Calculated properties

compound & symmetry & system & theory & remark & result & expt. \\
\hline
wolframite-type MgWO4 & P2/c & +1.6% biaxial strain in the (001) plane, other dimensions held & HSE06+BSE & - & binding energy of the first direct exciton 1.044 eV; photon energy of the first optically allowed exciton resonance 3.975 eV; real part of the complex refractive index at 589 nm with excitonic effects 2.196 & unstrained MgWO4 (P2/c): refractive index 2.0478 (at 633 nm, middle principal value, prism coupler) \\
Ag$_{2}$AlLaMg & I$\bar{4}$m2 & - & vdW-DF3-opt2 & - & average DOS within approximately ±0.2 eV of the Fermi level 0.789 states/eV per atom & - \\
SrBeAsH & P3m1 & - & r²SCAN & - & static dielectric constant κ 13 & - \\
CoMnO3 & R-3 & - & DFT-LDA & doubtful: it includes the strain energy of another functional's geometry & enthalpy of formation -1.6 eV/atom & - \\
Hg$_{2}$MgTe$_{3}$ & Imm2 & at 4 gigapascals & GW (G0W0 from HSE06) & - & computed direct band gap 1.541 eV & - \\
C$_{2}$NTi$_{3}$ & P$\bar{3}$m1 & uniaxially strained by +2.4% along [1$\bar{1}$00] & HSE & - & lowest optical-branch frequency at the BZ center (negative for an imaginary mode) 178.9 cm⁻¹ & - \\
Ru3Ir & Pmm2 & - & BLYP & - & volume per atom 15 Å³ per atom & - \\
C$_{2}$CsKPd & P3m1 & - & DFT-LDA & - & bulk modulus B$_{0}$ 40 GPa & - \\
CdMg3ZnS2Te3 & Cm & - & PET-OMAD-S+D3(BJ) (machine-learned potential) & - & Voigt–Reuss–Hill shear modulus 15.09 GPa; polycrystalline Young's modulus (Hill) 41.06 GPa; Γ-point frequency of the computational cell's topmost phonon branch 362.1 cm⁻¹; mixing enthalpy with respect to Cm CdZn$_{4}$S$_{2}$Te$_{3}$ and Cm CdMg$_{4}$S$_{2}$Te$_{3}$ 35.00 meV atom⁻¹; polycrystalline Poisson's ratio ν (Hill average) 0.360; speed of sound (longitudinal, polycrystalline) 3.999 km/s & - \\
AsGeSe & Pnna & biaxial ε$_{∥}$ = -1.5%, (001) plane & HSE06+D3(BJ) & - & computed direct band gap 2.584 eV & - \\
GaLiTe$_{2}$ & P$\bar{4}$m2 & - & PET-MAD-S 1.6+D3(BJ) (machine-learned potential) & - & bulk modulus B$_{0}$ 32 GPa & - \\
MgSe$_{2}$Te$_{2}$Zn$_{3}$ & P3m1 & biaxial ε$_{∥}$ = -1.2%, (0001) plane & DFT-LDA & - & energy difference ΔE with respect to the unstrained lattice 2.986 meV atom⁻¹; mean in-plane stress σ$_{∥}$ (positive = tensile) -1.324 GPa & - \\
H$_{6}$LuNaRu & F$\bar{4}$3m & strained +2.25% in shear between [110] and [001] & r²SCAN & - & lowest optical-branch frequency at the BZ center (negative for an imaginary mode) 132.8 cm⁻¹; average electronic part of the relative permittivity 4.979; polarization-averaged long-wavelength refractive index 2.231 & - \\
skippenite (Bi$_{2}$Se$_{2}$Te) & R$\bar{3}$m & strained +3.6% in shear between [1$\bar{1}$00] and [11$\bar{2}$0] & optB86b-vdW & without LO-TO splitting & highest Γ-point phonon frequency 166 cm⁻¹ & unstrained Bi2Se2Te (rhombohedral tetradymite-type, R-3m): highest zone-centre phonon 159 cm⁻¹ (300 K, polarised micro-Raman) \\
Ge$_{2}$HfSn & P3m1 & - & AM05 & - & computed E$_{gap}$ 0.0 eV & - \\
Ca2AuB & R3m & on the lattice of Ca2IrB & rev-vdW-DF2 & - & average DOS within approximately ±0.2 eV of the Fermi level 0.756 states/eV per atom & - \\